DFT results

Compound; Symmetry; Case; Functional; Result; lab value
FeOF; Pmn21; -; PBEsol+U; largest on-site spin moment 4.224 Bohr magnetons; FeOF (P42/mnm): ordered moment 4.8 μB (for Fe, 4.2 K)
NiBa2Cl4I2; I4/mmm, tetragonal; -; DFT-LDA; largest on-site spin moment 1.305 Bohr magnetons; -
Ba2LaRuO6; C2/m; -; GGA-PBEsol; "largest on-site spin moment 1.498 Bohr magnetons; structural energy difference relative to the P-1 form -0.01 meV/atom"; ordered moment 1.96 μB (for Ru, give or take 0.1, by neutron diffraction)
AlRu2Gd2; Cmce, orthorhombic; -; PBE+U; largest on-site spin moment 6.940 Bohr magnetons; -
VTi2HfO8; Pmmm, orthorhombic; +1.8% shear strain between [010] and [001]; HSE; largest on-site spin moment 0.863 Bohr magnetons; -
Fe2Na3O4; Cmcm, orthorhombic; -; r²SCAN; largest on-site spin moment 3.570 Bohr magnetons; -
CaNi2Cd3; Cmcm; -; GGA-PBE; largest on-site spin moment 0.000 Bohr magnetons; -
CrSBr; -; sheet, -2.4% uniaxial strain in its plane, at right angles to a shortest lattice vector; PBE+U; largest on-site spin moment 2.966 Bohr magnetons; -